Q: What does LDA give for rhombohedral SnSb2Te4 (space group No. 166)?
A: The volume is 31 A^3/atom.
As measured, SnSb2Te4 (R-3m) has a volume of 31.94 Å³/atom (diffraction).

Task: estimate the PET-MAD-S 1.6 (machine-learned potential) result for trigonal Hg3Se2Te (space group No. 156).
Answer: volume 32 A^3/atom

Task: estimate the PBE+U result for tetragonal BaEuSi4As4 (space group No. 105).
Answer: volume 25 A^3/atom

Task: estimate the PBE result for tetragonal ordered Cd0.5Zn0.5Se (space group No. 122).
Answer: volume 27 A^3/atom

Task: estimate the PBEsol result for tetragonal ordered Hf0.5Zr0.5N (space group No. 123) (-2% uniaxial strain along [100]).
Answer: volume 11 A^3/atom

Task: estimate the MACE-MPA-0 (machine-learned potential) result for trigonal gold copper palladium antimonide Au4Cu2Pd3Sb3 (space group No. 156).
Answer: volume 21 A^3/atom

Task: estimate the PET-MAD-S 1.6 (machine-learned potential) result for Li2Co3TaO8 (space group R-3m) (-2% uniaxial strain along [0001]).
Answer: volume 10 A^3/atom

Task: estimate the PBE result for rhombohedral Ni3C (trinickel carbide) (space group No. 167).
Answer: volume 10 A^3/atom